Computed values

## Ba₃SiS₅ in Pnma, Na-for-Ba substitution (Na_Ba)
the study of a defect (r²SCAN+rVV10, against HSE06's band edges) results
defect's formation energy in mid-gap, under the growth that favours it: -0.51 eV

## C1b MnPtSb
DFT (r2SCAN) results
net magnetic moment: 1.4 μB/atom
lab value: saturation moment per atom 1.38 μB

## AgCu₂PS₄ in Pmn2₁
DFT (r2SCAN) results
electronic permittivity by r2SCAN: 7.81

## In7AlSb24S48 in Cm
HSE06+D3 results
net magnetic moment: 0.0 μB/atom